Calculated properties

hexagonal Cs3OI [P63/mmc]
functional: r2SCAN meta-GGA
formation energy from the elements: -1.45 eV atom⁻¹

tetragonal Ti4Ir3 [I4/mmm]
functional: r2SCAN meta-GGA
remark: the magnetic order is undecided
magnetic moment per atom: 0.10 μB/atom

monoclinic ScWO4 [P2/c]
functional: r2SCAN+U
V/N: 11.4 Å^3/atom

rhombohedral Ba9Sc2Si6O24 [R-3]
functional: HSE06 hybrid DFT
theoretical band gap: 6.20 eV

rhombohedral CsClO3 [R3m], (01-15) slab
functional: r2SCAN meta-GGA
γ_surf: 0.17 J m⁻²

tetragonal K2AlH5 [P4/mmm]
functional: r2SCAN meta-GGA
theoretical band gap: 2.74 eV

monoclinic Tb3CoNi [C2/m], (40-3) slab
functional: r2SCAN meta-GGA
γ_surf: 0.93 J m⁻²

tetragonal Zr21S8 [I4/m], (310) slab
functional: r2SCAN meta-GGA
γ_surf: 1.57 J m⁻²

orthorhombic BaAg2GeTe4 [I222]
functional: r2SCAN+rVV10
density: 6.08 g/cm^3
decomposition energy (negative if stable): 18 meV per atom
atomisation energy per atom: 3.42 eV atom⁻¹
total density of states (TDOS) at E_F: 0.05 per eV per atom

FeGeO3 clinopyroxene [C2/c]
functional: r2SCAN+U
net moment per magnetic atom from an unconstrained noncollinear calculation: 0.00 μB

tetragonal TiAl3 [I4/mmm], (001) slab
functional: r2SCAN meta-GGA
γ_surf: 1.76 J m⁻²

LiFeP [P4/nmm]
functional: r2SCAN meta-GGA
magnetic moment per atom: 0.00 μB/atom

trigonal NaSrYH6 [P3]
functional: r2SCAN meta-GGA
shear modulus: 33 GPa
Young's modulus (Y): 78 GPa

V5Cr4Ru [R-3m]
functional: r2SCAN meta-GGA
V/N: 12.9 Å^3/atom

trigonal PbSb2O6 [P-31m]
functional: r2SCAN meta-GGA
density: 6.85 g/cm^3
decomposition energy (negative if stable): -82 meV per atom
atomisation energy per atom: 4.32 eV atom⁻¹

Fe3CoGa [R-3m], (01-12) surface
functional: r2SCAN meta-GGA
γ_surf: 2.38 J m⁻²

3R-AgAlO2
functional: r2SCAN meta-GGA
V/N: 11.0 Å^3/atom
experiment: AgAlO2 (P63/mmc): volume 11.09 Å³/atom (diffraction)

cubic CuAl5S8 [F-43m]
functional: a learned potential, Reuss's bound at 300 K, on a structure that the potential relaxed and DFT didn't
K_R (300 K, MLIP): 98.5 GPa

orthorhombic HfMnAl [Imma]
functional: r2SCAN meta-GGA
maximum on-site magnetic moment: 3.25 μB
μ_0M: 0.00 T
absolute value of the spin polarization at E_F: 0.00 %
lowest energy among non-FM spin configurations, referenced to FM: -9 meV per magnetic atom

NaCl-type BaS
functional: r2SCAN+rVV10
shear modulus: 27 GPa
Young's modulus (Y): 67 GPa

Ba2SiS4 [Pnma]
functional: r2SCAN meta-GGA
V/N: 26.5 Å^3/atom

orthorhombic CaSbO2I [Cmcm]
functional: HSE06 hybrid DFT
theoretical minimum direct band gap: 4.07 eV

cubic Pb7SiTe8 [Fm-3m]
functional: r2SCAN+rVV10
formation energy from the elements: -0.36 eV atom⁻¹

orthorhombic MgFe3O5 [Cmcm]
functional: r2SCAN+U
maximum on-site magnetic moment: 3.88 μB
μ_0M: 0.00 T
lowest energy among non-FM spin configurations, referenced to FM: -94 meV per magnetic atom

cubic Ba3LaH8 [Pm-3m], (111) slab
functional: r2SCAN meta-GGA
work function: 2.26 eV

orthorhombic AlSiS [Cmcm]
functional: HSE06 hybrid DFT
theoretical minimum direct band gap: 1.33 eV

rhombohedral Gd3YO6 [R-3]
functional: r2SCAN meta-GGA
maximum on-site magnetic moment: 6.85 μB
μ_0M: 0.00 T
lowest energy among non-FM spin configurations, referenced to FM: -4 meV per magnetic atom

tetragonal Ca2Ga7Ge [P-4m2]
functional: the RPA on formation and cohesion (on r2SCAN's orbitals)
cohesive energy E_coh from ACFDT-RPA: 2.92 eV atom⁻¹
energy of formation from the elements within the RPA: -0.32 eV atom⁻¹

O3-NaTiO2, (10-14) slab
functional: r2SCAN meta-GGA
γ_surf: 0.82 J m⁻²

triclinic TeSe [P1]
functional: optB86b-vdW
formation energy from the elements: -0.02 eV atom⁻¹

orthorhombic Ba3FeO5 [Pnma]
functional: HSE06 hybrid DFT
theoretical minimum direct band gap: 1.84 eV
density: 5.74 g/cm^3
decomposition energy (negative if stable): 16 meV per atom

Fe4Ni [I4/m]
functional: r2SCAN meta-GGA
formation energy from the elements: -0.05 eV atom⁻¹